{"compound": "rhombohedral NiFe", "space_group": "R3̄m, No. 166", "expt.": "NiFe (alloy, Fm-3m): ordered moment = 2.6 μB (for Fe, neutron diffuse scattering)", "method": "WC", "density of states within about 0.2 eV of the Fermi level [states/eV per atom]": 1.056, "mean Fermi velocity [10⁵ m/s]": 3.345, "spin polarisation near the Fermi level [%]": -25.19, "largest spin moment on one atom [μB]": 2.201}